DFT results

We ran EV93 on the (110) surface of La3AuS6 (space group P-1) (14.2 Å film) (remark: doubtful: the cells may differ in a second way, such as a distortion that only some of them made, so their differences needn't come from the stated change) and found that its ionization potential is 5.22 eV.

When the trigonal RhLiKF6 (11-20) surface (space group P312, no. 149) (7.8 Å film) is calculated with GGA-PBEsol, the electron work function is 6.92 eV.

We ran vdW-DF3-opt1 on the (010) surface of HfTa2C2 (space group Immm) (8.6 Å film) (remark: doubtful: it includes the strain energy of another functional's geometry) and found that its surface energy σ is 2.50 J m⁻².

We ran MACE-MPA-0 (machine-learned potential) on HfNbNiSi2 (space group C2/m) and found that its lowest zone-center optical phonon frequency (negative if imaginary) is 89.27 cm^-1.

When the (001) surface of CeSb (space group Fm-3m) (12.5 Å film) is calculated with r²SCAN, the surface energy σ is 0.57 J m⁻².

When Te at the Br position in monoclinic PtBr2I2 (space group C2/m, no. 12) (1 in 10) is calculated with rVV10, the net spin magnetisation per cell is 1 μB and the largest local magnetic moment (spin contribution) is 0.368 μB.

When the tetragonal Cu7Ag3 (110) surface (space group P4/mmm, no. 123) (4.0 Å film) is calculated with r²SCAN (remark: doubtful), the mean density of states in a window of roughly ±0.2 eV centred on E_F is 0.267 states/eV per atom.

We ran GGA-PBEsol on neutral interstitial Sn in tetragonal Sn3AlLa12 (space group P4/mmm, no. 123) (32-atom cell) and found that its mean density of states in a window of roughly ±0.4 eV centred on E_F is 1.094 states/eV per atom.

When Hf at the Zr position in tetragonal Ga5IrZr (space group P4/mmm, no. 123) (1 in 4) is calculated with OFR2, the mean density of states in a window of roughly ±0.4 eV centred on E_F is 0.366 states/eV per atom.

When In3Sn4 (space group I4/mmm) is calculated with HISS, the mean density of states in a window of roughly ±0.4 eV centred on E_F is 0.432 states/eV per atom.

We ran r²SCAN on Se at the P position in tetragonal Al3Ga3N4P2 (space group P-4m2, no. 115) (1 in 8) and found that its cell parameter a is 3.404 Å, its c-axis lattice parameter is 14.11 Å, its ⟨d_NN⟩ (dopant site, 4-fold coordination) is 2.424 Å and its change in average atomic volume is 0.711 %.

We ran r²SCAN on neutral Cd on the Pb site (site 2 of 4) in monoclinic SnCd2Pb4Te7 (space group Cm, no. 8) (42-atom cell, from the pure elements) and found that its defect formation enthalpy ΔH_f is 0.24 eV.

When the rhombohedral SnPbSe2 (11-20) surface (space group R-3m, no. 166) (8.5 Å film) is calculated with HISS, the ionization potential is 4.85 eV.

We ran DFT-LDA on tetragonal actinium oxybromide (AcOBr) (space group P4/nmm, no. 129) and found that its calculated band-gap energy is 4.03 eV.

We ran DFT-LDA on the tetragonal TaTi (001) surface (space group P4/nmm, no. 129) (12.9 Å film) (remark: doubtful: it includes the strain energy of another functional's geometry) and found that its surface energy σ is 1.79 J m⁻².

We ran r²SCAN on orthorhombic ZnCa (space group Cmcm, no. 63) and found that its cell parameter a is 4.205 Å, its length of lattice vector b is 11.17 Å and its c-axis lattice parameter is 4.451 Å. Measurements on it find a = 4.202, b = 11.61, c = 4.442 Å (quoted from ICSD entry 58944, on the paper's own axes).